First-principles data

Crystal & Symmetry & System & lab value & Method & Result \\
\hline
ordered AlP$_{0.75}$As$_{0.25}$ & Cm & - & - & MACE-MPA-0 (machine-learned potential) & shear modulus (Hill average) 42.62 GPa; Young's modulus (Hill average) 111.2 GPa; Poisson's ratio (Hill average) 0.304; Vickers hardness (empirical estimate) 6.436 GPa; longitudinal speed of sound in a polycrystal 7.500 km/s; transverse speed of sound in a polycrystal 3.980 km/s \\
Na2HCl & R-3m & +3% biaxial strain in the (0001) plane & - & revTPSS & volume 19.4 Å³ per atom \\
B$_3$Al$_2$P$_3$As$_2$ & Imm2 & - & - & PET-MAD-S 1.6 (machine-learned potential) & bulk modulus 109 GPa \\
MgSnO$_2$ & Pmm2 & Pmm2 configuration, 75% heteroatomic pairs & - & PBE+D3(BJ) & volume 16.2 Å³ per atom \\
CrAl$_3$O$_6$ & R3 & - & - & GGA-PBE & largest spin moment on one atom 2.800 μB \\
Si$_2$CO$_6$ & C2 & uniaxial strain ∥ [010]: +2.4% & - & GGA-PBE & mean electron effective mass 0.78 electron masses \\
Na6PBi & P-6m2 & - & - & SevenNet-0 (machine-learned potential) & lowest optical phonon at the zone centre (negative if imaginary) 47.79 cm⁻¹ \\
CrF3 & R-3c & +2.4% biaxial strain in the (0001) plane & - & PBEsol+U & volume 11.8 Å³ per atom \\
HfSnO$_4$ & P$\bar{4}$m2 & - & - & GGA-PBE & lowest optical phonon at the zone centre (negative if imaginary) 40.97 cm⁻¹; mean electronic relative permittivity 5.259; long-wavelength refractive index (mean over directions) 2.293 \\
LiAg$_3$O$_2$ & R$\bar{3}$m & - & LiAg3O2 (Ibam): volume 14.10 Å³/atom (diffraction) & GGA-PBE & volume 16.7 Å³ per atom \\
Si$_5$C$_3$Ge$_2$ & R3m & (0001)-plane biaxial strain: +3% & - & SCAN & calculated band gap 0.00 eV \\
SrPbNb$_2$O$_6$ & P4/mmm & - & - & MACE-MPA-0 (machine-learned potential) & elastic constant C44 37.90 GPa; Poisson's ratio (Hill average) 0.351; longitudinal speed of sound in a polycrystal 5.972 km/s; transverse speed of sound in a polycrystal 2.863 km/s; elastic Debye temperature 400.1 K \\